Calculated properties

DFT-PBEsol predicts that K4AgAu3Zr2S8 in C2, #5 has a volume of 25.0 A^3/atom. DFT (r2SCAN) predicts that lanthanum scandium oxide in P21/m, #11 has a volume of 15.9 A^3/atom. As measured, LaScO3 (Pnma) has a volume of 13.31 Å³/atom (diffraction). PET-MAD-S 1.6 (machine-learned potential) gives Ta3TiNb10Pd2 in Pmmm a volume of 17.5 A^3/atom. DFT (r2SCAN) gives Ti5C4N in Immm, #71 a volume of 10.0 A^3/atom. PET-MAD-S 1.6 (machine-learned potential) predicts that Al2B3As3Sb2 in Imm2, #44 has a volume of 19.0 A^3/atom. DFT-PBEsol gives Pd6CuAg3Sb2 in Cm a volume of 15.8 A^3/atom. rMS-RPBEl gives Cr3Ir in Immm, #71 a volume of 12.1 A^3/atom. When Cr3Ir (Pm-3n) is measured, the volume is 12.85 Å³/atom (diffraction). DFT (r2SCAN) predicts that Ba2Al2P2N in I4/mmm, #139 has a volume of 25.0 A^3/atom.